First-principles data

| Formula | Space group | observed | Method | Remark | Result |
|---|---|---|---|---|---|
| L21 Ni2NbAl | - | a = 5.976 Å (experimental value quoted from da Rocha et al.) | HSEsol | - | a 5.894 Å |
| SrCu2O2 | I4_1/amd, #141 | a = 5.48, c = 9.82 Å | PBE+D3 | - | a 5.432 Å; lattice parameter c 9.822 Å |
| Sr3Cr2O8 | R-3m | a = 5.572, c = 20.172 Å (trigonal R-3m, 300 K, powder XRD) | DFT (PBE) | - | a 5.628 Å; lattice parameter c 20.274 Å |
| rhombohedral boron carbide | - | a = 5.6, c = 12.12 Å | RPBE | - | a 5.676 Å; lattice parameter c 12.182 Å |
| β-Ge3N4 | P63/m | a = 8.038, c = 3.074 Å (powder) | HSE06 hybrid DFT | - | a 8.031 Å; lattice parameter c 3.078 Å |
| corundum-type titanium(III) oxide | R-3c, #167 | a = 5.149, c = 13.642 Å (corundum, 298 K) | HSE06+D3 | - | a 5.145 Å; lattice parameter c 13.400 Å |
| LaCuOS (lanthanum copper oxysulfide) | P4/nmm, #129 | a = 3.993, c = 8.553 Å (ZrCuSiAs type) | vdW-DF2 | - | a 4.107 Å; lattice parameter c 8.839 Å |
| half-Heusler ErPdSb | - | a = 6.472 Å (single crystal, single-crystal X-ray diffraction) | SCAN | - | a 6.462 Å |
| Na2Mg(CO3)2 | R-3 | a = 4.942, c = 16.406 Å (eitelite) | HSE06+D3 | - | a 4.893 Å; lattice parameter c 16.143 Å |
| Tl3PS4 (thallium tetrathiophosphate) | Pnma, #62 | a = 8.733, b = 10.849, c = 8.959 Å (diffraction, on the paper's own axes) | vdW-DF-cx | - | a 8.716 Å; lattice constant b 10.675 Å; lattice parameter c 8.961 Å |
| CaV2O6 (calcium metavanadate) | C2/m, #12 | a = 10.063, b = 3.674, c = 7.04 Å (powder, synchrotron X-ray diffraction, on the paper's own axes) | HSEsol | - | a 10.399 Å; lattice constant b 3.606 Å; lattice parameter c 7.086 Å; angle β between lattice vectors a and c 102.05 degrees |
| strontianite (strontium carbonate) | Pnma, #62 | a = 5.11 Å (oP20, on the paper's own axes) | PBE0 | - | a 6.077 Å; lattice constant b 5.110 Å; lattice parameter c 8.431 Å |
| Fe2MnGa | Fm-3m, #225 | - | optB88-vdW | - | a 5.676 Å |
| K2CrO4 (potassium chromate) | Pnma, #62 | a = 5.92 Å (oP28, on the paper's own axes) | revTPSS | - | a 7.717 Å; lattice constant b 5.951 Å; lattice parameter c 10.513 Å |
| TlTiO(PO4) | Pna21 | a = 12.906, b = 6.468, c = 10.519 Å (293 K, diffraction, on the paper's own axes) | PBE0 | - | a 12.978 Å; lattice constant b 6.511 Å; lattice parameter c 10.563 Å |
| FeAl2O4 | Fd-3m | a = 8.12 Å (H1_1 (spinel type), diffraction) | DFT (PBEsol) | - | a 8.129 Å |
| CrP4 (chromium tetraphosphide) | C2/c, #15 | a = 5.191, b = 10.76, c = 5.771 Å (on the paper's own axes) | revPBE | - | a 5.221 Å; lattice constant b 10.804 Å; lattice parameter c 5.760 Å; angle β between lattice vectors a and c 110.51 degrees |
| YNi2B2C | I4/mmm | a = 3.529, c = 10.538 Å (300 K) | LAK | - | a 3.547 Å; lattice parameter c 10.569 Å |
| CaTaO2N | Pmc21 | - | AM05 | - | a 7.765 Å; lattice constant b 5.540 Å; lattice parameter c 5.655 Å |
| Rb2CuVS4 | Fddd, #70 | a = 5.448, b = 13.31, c = 23.431 Å (X-ray diffraction, on the paper's own axes) | B3LYP | - | a 5.550 Å; lattice constant b 13.877 Å; lattice parameter c 24.276 Å |
| beta-lithium gallate | - | a = 5.395, b = 6.367, c = 5.005 Å (diffraction, on the paper's own axes) | revPBE+D3 | - | a 5.410 Å; lattice constant b 6.352 Å; lattice parameter c 5.027 Å |
| indium monotelluride-II | - | a = 6.154 Å | DFT-LDA | - | a 6.098 Å |
| β-germanium disulfide | - | a = 6.695, b = 16.037, c = 11.423 Å (monoclinic layered, single crystal, 300 K, single-crystal X-ray diffraction, on the paper's own axes) | revTPSS | it relaxed far from the starting structure | a 6.804 Å; lattice constant b 16.339 Å; lattice parameter c 14.935 Å; angle β between lattice vectors a and c 92.06 degrees |
| Ag2MoO4 | Fd-3m | a = 9.26 Å (spinel) | HSEsol | - | a 9.231 Å |